Computed values

CrMoSe₄ (Pm, monoclinic), (102̄) facet by r²SCAN+rVV10 (remark: may be polar) -> surface formation energy 0.61 J/m^2
KBaPrTeS₂ (Cmcm, orthorhombic) by r²SCAN+rVV10 (remark: 4f levels left out) -> calculated Kane parameter E_p for the transition across the lowest direct bandgap 0.19 eV
BaSnIr₂O₆ (R3̄, rhombohedral) by hybrid DFT (HSE06) -> mean atomic volume 15.8 Å³ per atom
AgGa₂Si₂As₅ (P2₁, monoclinic) by DFT (r2SCAN) -> ρ_calc 5.02 g cm⁻³, ΔE vs. competing phases 44 meV per atom, cohesive energy per atom 3.42 eV atom⁻¹
brannerite-type ZnV₂O₆ by r²SCAN+U -> mean atomic volume 11.1 Å³ per atom; vs expt.: ZnV2O6 (C2): volume 11.07 Å³/atom (diffraction)
MgCd₇Te₁₆ (P4̄, tetragonal) by AMSET without the carriers' screening of phonons (r²SCAN's bands fitted to HSE06's, with spin-orbit coupling) -> polar optical phonon (POP) fraction of intrinsic electron scattering at 900 K 92 %, AMSET n-type PF_best/PF_worst at 900 K and the optimal doping for the best axis 1.9, AMSET-calculated best-axis power factor (PF) at 900 K, maximized over electron concentration 21.5 μW/(cm K²), σ (AMSET, n_e = 10¹⁹ cm⁻³, T = 900 K) 22 S/cm, electron mobility at n = 10¹⁹ cm⁻³ and 900 K (AMSET) 13 cm2/V·s
LiAl₂PS₂ (I4̄m2, tetragonal), (001) facet by DFT (r2SCAN) (remark: may be polar) -> surface formation energy 1.39 J/m^2
Be₂GeO₄ (R3̄, rhombohedral), temperature: 300 by DFT (r2SCAN) -> phonon thermal conductivity κ_ph in the direction where it is highest, from the Boltzmann equation with r2SCAN at 300 K 40.92 W m⁻¹ K⁻¹, mean κ_lat at 300 K with no phonon–isotope scattering (r2SCAN phonon BTE) 33.05 W m⁻¹ K⁻¹, 4ph scattering rate Γ_4ph normalised by the total rate for heat-carrying modes at 300 K (BTE with r2SCAN force constants) 2.0 %, MFP below which phonons contribute 50% of κ_lat at 300 K (r²SCAN, BTE) 241.9 nm, lattice thermal conductivity κ_a at 300 K from r2SCAN BTE calculations 26.68 W m⁻¹ K⁻¹, κ_ph(300 K) parallel to b from the Peierls–Boltzmann equation at the r²SCAN level 26.68 W m⁻¹ K⁻¹